Computed values

| Compound | Space group | Case | Method | Remark | Result | expt. |
|---|---|---|---|---|---|---|
| hexagonal MoTiS₄ | P6̄m2 | - | optB88-vdW | doubtful | electronic DOS in a window of about ±0.4 eV centered on the Fermi energy 0.225 states/eV per atom | - |
| GaAlN2 | C222 | neutral N interstitial, under -1.5% of biaxial strain in the (110) plane ({100} on the underlying cubic axes), 32-atom cell | GGA-PBEsol | - | total spin magnetic moment of the cell 1 μ_B; maximum atom-resolved spin moment 0.283 μ_B | - |
| WMoB4 | P-6m2 | - | PET-OMAD-S (machine-learned potential) | - | ΔE_f -0.43 eV per atom | - |
| cubic ordered HgTe₀.₇₅Se₀.₂₅ | P4̄3m | - | PBE0 | - | theoretical maximum bandgap in the neighbourhood of the Fermi energy 0.950 eV; theoretical occupied-unoccupied gap 0.950 eV | - |
| rhombohedral ordered GaTe₀.₅Se₀.₅ | R3m | 2D sheet, 2 ML | PBEsol+D3 | - | cleavage energy 0.34 J/m2 | - |
| hexagonal ZnGdSi(112̄0) surface | P6̄m2 | t_film = 6.1 Å | GGA-PBEsol | - | electronic DOS in a window of about ±0.2 eV centered on the Fermi energy 0.678 states/eV per atom; spin polarisation in the vicinity of the Fermi level -20.54 %; maximum atom-resolved spin moment 6.867 μ_B | - |
| tetragonal CuBiSeO | P4/nmm | neutral O monovacancy, 32-atom cell, μ_i = μ_i(pure element) | PBE+D4 | doubtful: it includes the strain energy of another functional's geometry | energy of formation 3.38 eV | - |
| monoclinic BiSbSeTe₂ | Cm | neutral Te monovacancy (site 2 of 4), supercell size: 30 atoms | revPBE+D3(BJ) | - | theoretical maximum bandgap in the neighbourhood of the Fermi energy 0.362 eV; theoretical occupied-unoccupied gap 0.362 eV | - |
| trigonal MoSeTe | P3̄m1 | 2D sheet, 2 ML | PBE0@PBE | - | theoretical direct gap E_g,dir 2.530 eV | - |
| rhombohedral GeSe | R3m | 2D sheet, 2 ML | HSE06@PBE | doubtful | IP 4.79 eV | GeSe (orthorhombic (GeS-type, Pnma)): ionisation energy 5.47 eV (photoemission) |
| monoclinic ordered Sb₂Se₁.₅Te₁.₅ | Cm | 2D sheet, 1L | r²SCAN | - | theoretical direct gap E_g,dir 1.018 eV | - |
| monoclinic ordered Si₀.₅Ge₀.₅ | Cm | neutral Si antisite on the Ge site (site 3 of 5), supercell size: 30 atoms | GGA-PBE | - | theoretical maximum bandgap in the neighbourhood of the Fermi energy 0.676 eV; theoretical occupied-unoccupied gap 0.676 eV | Si0.5Ge0.5 (alloy, amorphous): optical gap 1.43 eV (film, hydrogenated a-Si,Ge:H, about 50 at.% Ge, magnetron sputtered, Tauc plot) |